Calculated properties

caesium antimony bromide (Cs$_3$Sb$_2$Br$_9$) (#164) / r²SCAN+rVV10 / ΔE$_f$ -1.35 eV per atom
AgCuCdSiS4 (I-4) / DFT (r2SCAN) / ΔE$_f$ -0.60 eV per atom
Ag3SbS4 (I-42m) / hybrid DFT (HSE06) / ΔE$_f$ -0.20 eV per atom
MgV3O8 (P1) / DFT (r2SCAN) / ΔE$_f$ -2.61 eV per atom
Ca$_2$MnF$_6$ (#164) / r²SCAN+U / ΔE$_f$ -3.81 eV per atom
Magnéli phase V$_5$O$_9$ / r²SCAN+U+rVV10 / ΔE$_f$ -2.50 eV per atom; vs observed: formation enthalpy -3393 kJ/mol, or -2.512 eV/atom (powder, 298.15 K, combustion calorimetry)
Pt$_3$Se$_4$ (#166) / rev-vdW-DF2 / ΔE$_f$ -0.33 eV per atom
tetragonal germanium oxide / hybrid DFT (HSE06) / ΔE$_f$ -1.70 eV per atom; vs observed: formation enthalpy -580.1 kJ/mol (298.15 K)
Mn$_3$Al$_2$Ge (#65) / DFT (r2SCAN) / ΔE$_f$ -0.25 eV per atom
barium metatantalate (BaTa$_2$O$_6$) (#162) / HSEsol / ΔE$_f$ -3.18 eV per atom
CdAl4P4Se (R3m) / DFT (r2SCAN) / ΔE$_f$ -0.72 eV per atom
HgSbP (I212121) / DFT (r2SCAN) / ΔE$_f$ 0.08 eV per atom
Hf$_5$TaOs$_4$ (#123) / DFT (r2SCAN) / ΔE$_f$ -0.59 eV per atom
Zr$_4$CuGa (#97) / DFT (r2SCAN) / ΔE$_f$ -0.31 eV per atom
MgHf$_2$C (#194) / DFT (r2SCAN) / ΔE$_f$ -0.55 eV per atom
Ba$_2$Pb (#62) / DFT (r2SCAN) / ΔE$_f$ -0.74 eV per atom; vs observed: formation enthalpy -201 kJ/mol